First-principles data

- Ga₂Co₃Mn₃ (R-3m, no. 166): PBE (remark: doubtful) mean atomic volume 12 A^3/atom
- CuSiO3 (Imm2): PBEsol mean atomic volume 9 A^3/atom; vs measured: CuSiO3 (R-3): volume = 15.50 Å³/atom (diffraction)